DFT results

crystal  symmetry  system  method  remark  result  experiment
CuAsTe  Pnma  -  HSE06  -  energy released on O2 uptake 4.02 eV per molecule; relative mass taken up as O2 in the first step 7.3 %  -
PdGa2O5  C2/m  -  r²SCAN  -  ρ 6.06 g/cc; energy above the lowest-energy combination of other phases 9 meV/atom; E_coh per atom 4.46 eV per atom  -
MoNiP  P-62m  -  r²SCAN  -  shear modulus G 101 GPa; Young's modulus (Y) 268 GPa  -
MgZnTc2O6  R3  -  r²SCAN  -  average volume per atom 10.6 Å³/atom  -
Cs2TlGaO4  I-4  -  r2SCAN+rVV10  -  total magnetic moment per atom 0.00 μ_B/atom  -
CuNbO4  Pbcm  -  r²SCAN  -  average volume per atom 11.8 Å³/atom  -
PbGe2O6  P-31m  -  r²SCAN  -  average volume per atom 10.8 Å³/atom  -
Co3Si5  P-4n2  -  r²SCAN  -  ρ 5.59 g/cc; energy above the lowest-energy combination of other phases 324 meV/atom; E_coh per atom 4.79 eV per atom; density of states at the Fermi level 0.55 per eV per atom  -
Fe3O4  P2/m  -  r2SCAN+U  -  ρ 5.01 g/cc; energy above the lowest-energy combination of other phases 33 meV/atom  Fe3O4 (Fd-3m): density 5.18 g/cm³ (298 K)
Ti3O5  Cmc21  transition: Néel  HSE06 fit to orders  -  paramagnetic Curie temperature θ_p by energy-mapping analysis with HSE06 -28 K  -
MnCo3Ni4B4  P-3m1  -  r²SCAN  the magnetic order is undecided  total magnetic moment per atom 0.27 μ_B/atom  -
Cu2CdGeTe4  I-42m  -  r2SCAN+rVV10  -  ΔE_f -0.20 eV per atom  -
ScNi4Al3  R-3m  -  r²SCAN  -  ρ 5.91 g/cc; energy above the lowest-energy combination of other phases 27 meV/atom; E_coh per atom 4.80 eV per atom; density of states at the Fermi level 0.43 per eV per atom  -
Ba5Sb2Te4  R-3m  -  HSE06 with spin-orbit coupling  -  HSE06 energy gap without minus with spin-orbit interaction 0.00 eV; HSE06 gap w/o SOC 0.00 eV  -
Pt5Si2  I4/m  -  r²SCAN  -  total magnetic moment per atom 0.00 μ_B/atom  -
Cu2O(SO4)  C2/c  -  HSE06  -  total magnetic moment per atom 0.00 μ_B/atom  CuS0.5O2.5 (alloy, C2/m): saturation moment per atom 0.0575 μB (along b, 1.5 K, neutron diffraction)
CuTi2SbO6  P31m  -  r²SCAN  -  average volume per atom 14.1 Å³/atom  -
RbBe2(BO3)F2  R32  -  G0W0 with the Bethe-Salpeter equation (from r2SCAN)  -  calculated optical bandgap at the G0W0/BSE level 8.60 eV; lowest direct exciton energy (G0W0+BSE) 8.62 eV; calculated electron–hole binding energy counted in the optical gap E_opt 1.29 eV  optical gap 8.18 eV (UV absorption edge)
MgBeMo2N4  R3m  -  r²SCAN  -  calculated band gap E_g 0.00 eV  -
Mg2Rh2O5  P1  spin-unpolarized  r2SCAN+U  -  ΔE_f -1.86 eV per atom  -
CdCoMn2Ti2O8  Imm2  -  r2SCAN+U  -  spin-spiral stabilization energy relative to the most stable collinear configuration 1.7 meV per magnetic atom; twist rate of the spin spiral 414 ° per nm; spin-spiral wavelength λ 9 Å; deviation from collinearity of the nearest mutually rotated spins in the spin spiral 85 °  -
NaFeMoO5  C2/c  -  HSE06  -  calculated smallest direct band-gap energy E_g,dir 2.94 eV; calculated band gap with SOC 2.90 eV  -
Fe2NiPt  P4/mmm  -  r2SCAN with spin-orbit coupling, self-consistent  -  MCA constant K from self-consistent r2SCAN calculations 2.70 MJ/m³; E_MCA per magnetic atom (self-consistent r2SCAN+SOC) 0.284 meV  -
LaRuSiO5  R-3m  -  r²SCAN  the magnetic order is undecided  total magnetic moment per atom 0.12 μ_B/atom  -
Sc4MgSi2  Pbcm  -  r²SCAN  -  average volume per atom 20.8 Å³/atom  -
Ti3Si  I-4  u: 5.1, double counting: fixed, bands: pbesol, kelvin: 600  PBEsol+DMFT at 600 K with U = 5.1 eV and a fixed double counting, paramagnetic  -  band gap of the paramagnetic state from DMFT 0.0 eV; ratio of the DMFT effective mass to the band mass 1.27; Sommerfeld coefficient γ per formula unit from DMFT 15.5 mJ/(mol K²); largest PM-state long-lived site magnetic moment along one axis calculated with DMFT 0.22 Bohr magnetons; maximum DMFT instantaneous local moment √⟨m_z²⟩ 1.68 Bohr magnetons  -
Fe3(PO4)(OH)6·3H2O  R3m  -  r2SCAN+U+rVV10  -  average volume per atom 8.7 Å³/atom  -
Ca2MoCu  Cmcm  -  r²SCAN  -  average volume per atom 27.0 Å³/atom  -
Mo5Si2  Pmmm  -  r²SCAN  -  total magnetic moment per atom 0.00 μ_B/atom  -
ReMn  Pmc21  -  PBEsol+DMFT at 600 K with a fixed double counting, paramagnetic  -  band gap of the paramagnetic state from DMFT 0.0 eV; maximum DMFT instantaneous local moment √⟨m_z²⟩ 3.06 Bohr magnetons; largest PM-state long-lived site magnetic moment along one axis calculated with DMFT 2.58 Bohr magnetons  -
La3Nb2Ge2  P4/nmm  -  r²SCAN  -  ρ 6.73 g/cc; energy above the lowest-energy combination of other phases 91 meV/atom; E_coh per atom 5.19 eV per atom; density of states at the Fermi level 0.55 per eV per atom  -
Ti3Cu3Sb4  P63/mmc  -  r2SCAN+rVV10  -  calculated band gap E_g 0.00 eV  -